formula, symmetry, case, experimental value, theory, remark, calculated band-gap energy [eV]
CH3N3O2Se, "P-1, No. 2", at 4 GPa, -, mBJ, -, 4.6
Sc3InGa2N6, "Amm2, No. 38", -, -, HSE06, -, 1.9
Hf2Sn3S6Se4, "P3m1, No. 156", at 2 GPa, -, r2SCANh, -, 1.4
Ge3Se4, "C2/m, No. 12", -, -, rev-vdW-DF2, -, 0.0
SrAg2GeS4, "Pmn21, No. 31", "biaxial ε_∥ = +3%, (100) plane", "unstrained SrAg2GeS4 (tetragonal Ag2BaGeS4 type, I-42m): band gap = 1.73 eV (powder, diffuse reflectance)", PBEsol, -, 1.3
Y3Ru2Zn4, "C2/m, No. 12", "biaxial ε_∥ = +1%, (001) plane", -, optB88-vdW, -, 0.0
In5NPSb3, "Cm, No. 8", -, -, SCAN, -, 0.0
Na4Cd4P2BiSb, "Pm, No. 6", +3.38% [100]/[010] shear strain, -, AM05, -, 0.0
AgInTeS, "I212121, No. 24", "ε = +2% along [100], all other strain components zero", -, PBEsol, doubtful: the gap is so narrow that the bands may be crossed or inverted, 0.1
Au2ZnSiSe4, Pmn21, -1% uniaxial strain along [001], -, GLLB-SC, -, 1.8
NbSiC2, "R3m, No. 160", -, -, rev-vdW-DF2, -, 0.0
Li, "Fm-3m, No. 225", -, "Li (phase not stated): band gap = 0 eV (a metal, no gap)", LDA, -, 0.0
PtAu, "Cmmm, No. 65", -, "Au0.5Pt0.5 (alloy): band gap = 0 eV (metallic, no gap)", HSEsol, -, 0.0
ZnBi2O6, "Pnnm, No. 58", -, "ZnBi2O6 (P42/mnm): band gap = 1.8 eV (approximate, n-type conducting)", AM05, -, 0.3
KUCuS3, "Cmcm, No. 63", uniaxial [001] strain of +0.5%, -, BEEF-vdW, -, 0.0
Li2TaNbO6, "Imm2, No. 44", -, -, mBEEF, -, 3.1